According to LDA, the point defect S_{I} (site 2 of 3) in a sheet of ordered MgI0.75Br1.25 (16.7% S) has a height between the outermost atoms of 3.652 Å, a mean distance from the doped site to its 3 nearest neighbours of 2.449 Å and a change in area per atom of -0.600 %.
According to PBE, the (100) face of TiMo3N2 in Imm2 (8.5 Å film) has a mean distance to the nearest neighbour of 2.060 Å, a distance between the film's outermost nuclei of 6.724 Å and a shortest distance between two atoms of 2.008 Å.
According to PBE, the point defect Cd_{Ag} in KAg2SbS4 in I-42m (1 in 8) (remark: doubtful) has a net spin moment of the cell of 0.179 μB and a largest spin moment on one atom of 0.006 μB.
At the SevenNet-0 (machine-learned potential) level, the point defect In_{Ge} in ordered Ge0.125Si0.875 in R3 (1 in 4) shows a substitution energy of 0.40 eV.
At the MACE-MPA-0 (machine-learned potential) level, Pb2ZrNbO6 in Fm-3m (remark: doubtful: the cell and its end members may not have kept one structure) shows an energy of mixing from PbNbO3 and PbZrO3 in the Pm-3m structure of -5.220 meV/atom.
At the PW91 level, the (11-20) face of wurtzite InSb in P63mc (4.7 Å film) shows an ionization potential of 4.88 eV. In the lab, InSb (F-43m) shows an ionisation energy of 4.8 eV (photoemission threshold).
At the HSE06@PBE level, the (11-20) face of ordered Mg0.5Zn0.5S0.5Se0.5 in P3m1 (10.1 Å film) shows a calculated smallest direct gap of 3.396 eV.
At the PBEsol level, the neutral point defect Va_{In} in CuPt-ordered In0.5Ga0.5As in R3m (28-atom cell, from the pure elements) shows a defect formation energy of 2.82 eV.
At the PBE level, the (010) face of Ta2O5 in Cmmm (19.4 Å film) (remark: doubtful: it includes the strain energy of another functional's geometry) shows a surface energy of 0.57 J/m².
At the vdW-DF-cx level, the (001) face of rock salt ZnO (6.4 Å film) shows a surface energy of 1.20 J/m².
According to PBE, the point defect Ce_{La} in tetragonal LaC2 in I4/mmm (1 in 8) (remark: doubtful) has a density of states within about 0.4 eV of the Fermi level of 0.621 states/eV per atom.
According to SevenNet-l3i5 (machine-learned potential), SnSi2Ge3 in Imm2 has an elastic Debye temperature of 294.1 K.
At the r2SCAN level, the neutral point defect Va_{Ga} in ordered Ga0.5Al0.5P in P3m1 (36-atom cell) shows a mean outward shift of the defect site's first shell of neighbours of -0.023 Å and a largest shift of a host atom of 0.042 Å.
At the revPBE+D3(BJ) level, the (11-20) face of ZnSiN2 in P3m1 (7.6 Å film) shows an electron affinity of 3.91 eV.
At the PBEsol level, the (100) face of CoNi2Si6 in I4/mmm (5.7 Å film) shows a work function of 5.08 eV.
At the PBE+D3(BJ) level, SbGaSe2S in Pm shows a mean distance from S to its 3 nearest neighbours of 2.529 Å.
At the LDA level, rock salt LaSe shows a volume of 26.7 Å³ per atom. In the lab, it shows a volume of 27.82 Å³/atom (diffraction).
At the HSE06 level, Fe substituting for Zn (site 2 of 3) in MgZnO2 in P3m1 (11.1% Fe) (remark: doubtful: the moment doesn't fit the electron count, so bands are partly filled on this k-mesh) shows a calculated widest gap near the Fermi level of 2.539 eV, a calculated gap between filled and empty levels of 0.000 eV, a net spin moment of the cell of 4.222 μB and a largest spin moment on one atom of 3.735 μB. Experiment gives Mg0.5Zn0.5O (alloy) a band gap of 4.5 eV (film).
According to PET-OMat-S (machine-learned potential), wurtzite AlSb in P63mc has an energy of formation of -0.14 eV per atom. In the lab, AlSb (F-43m) shows a formation enthalpy of -0.261 eV per atom.
At the PBE level, a sheet of rhombohedral GeSe in R3m (2 layers) shows a calculated smallest direct gap of 1.454 eV. In the lab, GeSe (Pnma) shows a smallest direct gap of 1.52 eV (nanostructure, 4 layers, diffuse reflectance).
At the LDA level, the (11-20) surface of NaNbO3 in R3c (8.1 Å film) shows an electron affinity of 4.63 eV.
At the vdW-DF level, cubic SnTe shows a calculated band gap of 0.42 eV. Measurements on it find a band gap of 0.2 eV.
According to r2SCAN, the (100) face of KNi2Se2 in I4/mmm (5.8 Å film) has a density of states within about 0.2 eV of the Fermi level of 1.103 states/eV per atom.
At the PBE+D3 level, I substituting for Te (6-fold site) in InSbSeTe2 in R3m (1 in 14) shows a calculated widest gap near the Fermi level of 0.391 eV and a calculated gap between filled and empty levels of 0.000 eV.
At the LDA level, Sn3SSe5 in Cm shows a calculated band gap of 0.54 eV. Measurements on Sn3SSe5 (alloy, P-3m1) find an optical gap of 1.41 eV (300 K, piezoreflectance).
According to PBE+D3(BJ), a nanosheet of HfNCl in R-3m (2 layers) has an ionization potential of 6.57 eV.
According to LDA, a (001)-oriented slab of WGeSi (about 12 Å thick ({101} on the underlying tetragonal axes), with Ta for the outermost Ge) has a work function of 3.92 eV.
According to PBE, the neutral point defect H_{i} in B2 ZrRu (32-atom cell) has a density of states within about 0.4 eV of the Fermi level of 0.391 states/eV per atom.
According to HSE06, a nanosheet of 6H-CdI2 in P-3m1 (2 layers) has a calculated smallest direct gap of 3.507 eV. In experiments on CdI2 (P63mc), the smallest direct gap is 3.8 eV (at an unstated temperature, by optical reflectivity, on a single crystal).
According to HSE06@PBE, baddeleyite-type TaNO has a calculated smallest direct gap of 3.517 eV. Experiment gives it a smallest direct gap of 2.67 eV (powder, optical).
According to PBE, the (110) surface of MgSnP2 in I-42d (4.2 Å film) has a mean distance to the nearest neighbour of 2.446 Å, a distance between the film's outermost nuclei of 2.847 Å and a shortest distance between two atoms of 2.417 Å.
At the PBE0@PBE level, the (010) face of sinoite (Si2N2O) (8.3 Å film) shows an electron affinity of 2.79 eV.